Calculated properties

As measured, K2SnCl6 (Fm-3m) has a density of 2.687 g/cm³ (specific gravity). r2SCAN+rVV10 gives K2SnCl6 in R-3 a density of 2.81 g/cm³, an energy above competing phases of -118 meV/atom and a cohesive energy of 3.26 eV/atom.
r²SCAN predicts that beta-Hf2O(PO4)2 has a magnetic moment of 0.0 μB per atom.
r2SCAN+rVV10 gives Ba2TiS4 in Pnma, orthorhombic a density of 3.92 g/cm³, an energy above competing phases of -5 meV/atom and a cohesive energy of 5.24 eV/atom.
r²SCAN predicts that hexagonal SrAl2O4 in P63, hexagonal has a magnetic moment of 0.0 μB per atom.
r²SCAN gives CsNaO in P4/nmm, tetragonal a calculated band gap of 2.5 eV.
r²SCAN predicts that TlAlMo2O8 in P-3m1, trigonal has a magnetic moment of 0.0 μB per atom.
r2SCAN+rVV10 gives Sc3Hg3CN in P3m1, trigonal a volume of 17 Å³ per atom.
r²SCAN gives Sr2PdTiO6 in C2/m, monoclinic a density of 5.90 g/cm³, an energy above competing phases of 4 meV/atom and a cohesive energy of 5.48 eV/atom.
In experiments on TlS (I4/mcm), the formation enthalpy is -0.2732 eV/atom (298 K). r²SCAN gives tetragonal TlS in I4/mcm, tetragonal a formation energy of -0.3 eV per atom.
an optimally tuned hybrid with spin-orbit coupling predicts that Rb2Th2P3F in R-3m, rhombohedral has a calculated band gap of 1.6 eV.
GGA-PBE gives ScFe4Be8 in I4/mmm a formation energy of -0.1 eV per atom.
When LiBr (Fm-3m) is measured, the electronic permittivity is 3.17. r²SCAN predicts that wurtzite LiBr has an electronic permittivity of 2.65, a lowest optical vibration at Γ of 46 cm⁻¹, a highest vibration at Γ, with the longitudinal shift of 381 cm⁻¹ and a mean frequency of the polar vibrations of 285 cm⁻¹.
r²SCAN gives CaPaP2 in R-3m, rhombohedral a spin polarisation of the current, negative for the minority spin of 0.0 %, a lowest plasma frequency of any direction of 1.40 eV, a highest plasma frequency of any direction of 1.52 eV, a resistivity times mean free path of 50.1 10⁻¹⁶ Ω m², a resistivity times mean free path, along the best axis of 48.9 10⁻¹⁶ Ω m² and a resistivity times mean free path, along the worst axis of 52.7 10⁻¹⁶ Ω m².
r2SCAN+D4 gives RhTe6I3 in R-3c, rhombohedral a distance from the holes' edge to the other spin's of 0.00 eV.
r2SCAN+rVV10 predicts that YAlS3 in Ama2 has a density of 2.78 g/cm³, an energy above competing phases of 65 meV/atom and a cohesive energy of 5.26 eV/atom.
BSE on r2SCAN predicts that Cs2LiAlCl6 in Fm-3m, cubic has a linear dichroism of the Li K edge of 0.000 Mb and a depth of the Li K edge's first peak under the conduction band by the Bethe-Salpeter equation of 1.1 eV.
HSE gives Hg2SbF7 in P2/m, monoclinic a calculated band gap of 2.7 eV.
PBEsol, for the best-conducting or the mean polarisation predicts that AgO in P42/mmc, tetragonal (wavelength: 633, thickness: 200) has an energy of the lowest plasmon for the best-conducting or the mean polarisation of 1.58 eV.
r2SCAN with spin-orbit coupling predicts that Bi2GeTe4 in R3m, rhombohedral has a spin splitting at the valence edge in r2SCAN of 4 meV, a Rashba coefficient of the valence edge in r2SCAN of 0.41 eV Å, a share of the valence edge's spins on one axis in r2SCAN of 50 %, an overall share of the valence edge's spins on one axis in r2SCAN of 50 % and a spin splitting at the conduction edge in r2SCAN of 7 meV.
r²SCAN gives LaCuGe2 in Cmcm, orthorhombic a calculated band gap of 0.0 eV.
r²SCAN gives CaSc2B6 in P6/mmm, hexagonal a share of sunlight that a flat surface absorbs of 55 %, a plasmonic quality −ε1/ε2 at 800 nm of 0.00, a reflectance at 800 nm of 24 %, a transmittance of daylight through a film 10 nm thick of 41 % and a contrast of the reflectance between polarisations at 800 nm of 16 points.
HSE gives Rb2WO4 in C2/m, monoclinic a calculated band gap of 6.2 eV.
r²SCAN gives tetragonal perovskite PbTiO3 a holes' distance to the next band at their edge of 2.38 eV, an electrons' least distance to the next band, among the states near their edge of 1.01 eV and a holes' least distance to the next band, among the states near their edge of 2.11 eV.
Boltzmann equation in r2SCAN predicts that Ga2GeS5 in Imm2, orthorhombic (temperature: 300) has a mean lattice thermal conductivity at 300 K by the Boltzmann equation in r2SCAN of 11.64 W/(m K).